Simulation summary

## hashemite (BaCrO4)
revPBE+D3 results
elastic constant C33: 89.6 GPa
elastic constant C44: 0.5 GPa
elastic constant C66: 13.2 GPa

## bcc Nb
PBEsol results
elastic constant C33: 265 GPa
elastic constant C44: 15.7 GPa
elastic constant C66: 15.7 GPa
measured: C44 28.69 GPa (298 K, ultrasonic pulse superposition)

## ReB4 (space group P6_3/mmc)
HSE06 results
elastic constant C33: 1094 GPa
elastic constant C44: 207 GPa
elastic constant C66: 246 GPa

## rock-salt PbSe
HSE06+D3 results
elastic constant C33: 154 GPa
elastic constant C44: 18.6 GPa
elastic constant C66: 18.6 GPa
measured: C44 15.91 GPa (298 K)

## ZrSiS (space group P4/nmm)
optB88-vdW results
elastic constant C33: 207 GPa
elastic constant C44: 85.0 GPa
elastic constant C66: 122 GPa

## L12 ScAl3
revPBE+D3 results
elastic constant C33: 206 GPa
elastic constant C44: 89.5 GPa
elastic constant C66: 89.5 GPa

## corundum-type V2O3 (space group R-3c)
r2SCAN results
elastic constant C33: 355 GPa
elastic constant C44: 96.4 GPa
elastic constant C66: 92.5 GPa
measured: C33 332 GPa (trigonal, single crystal, 293 K, ultrasonic), C44 80 GPa (trigonal, single crystal, 293 K, ultrasonic)

## Nb2SnC MAX phase (space group P6_3/mmc)
optB86b-vdW results
elastic constant C33: 264 GPa
elastic constant C44: 106 GPa
elastic constant C66: 80.2 GPa

## orthorhombic CaGeO3 perovskite
vdW-DF-cx results
elastic constant C33: 312 GPa
elastic constant C44: 119 GPa
elastic constant C66: 137 GPa

## C15 TaV2 (space group Fd-3m)
vdW-DF2 results
elastic constant C33: 229 GPa
elastic constant C44: 27.1 GPa
elastic constant C66: 27.1 GPa

## face-centered cubic Rh
r2SCAN+D3 results
elastic constant C33: 465 GPa
elastic constant C44: 206 GPa
elastic constant C66: 206 GPa
measured: C44 184.1 GPa (single crystal, 300 K)

## 2H-SnS2 (space group P-3m1)
r2SCAN+D3 results
elastic constant C33: 28.8 GPa
elastic constant C44: 9.1 GPa
elastic constant C66: 50.1 GPa
measured: C33 39 GPa (2H (also labelled 1T), trigonal berndtite, single crystal, 295 K, rho*v_L^2 from time-domain Brillouin scattering velocity)

## LiN3 (space group C2/m)
optB88-vdW results
elastic constant C33: 148 GPa
elastic constant C44: 1.8 GPa
elastic constant C66: 21.7 GPa

## tetragonal Mo2N
AM05 results
elastic constant C33: 423 GPa
elastic constant C44: 73.4 GPa
elastic constant C66: 161 GPa

## rutile CoF2
RPBE results
elastic constant C33: 161 GPa
elastic constant C44: 30.5 GPa
elastic constant C66: 66.6 GPa

## ilmenite-type MgSiO3
PBE0 results
elastic constant C33: 375 GPa
elastic constant C44: 106 GPa
elastic constant C66: 156 GPa
measured: C33 368 GPa (single crystal, Brillouin spectroscopy at room conditions), C44 104 GPa (single crystal, Brillouin spectroscopy at room conditions), C66 152 GPa (ilmenite, single crystal)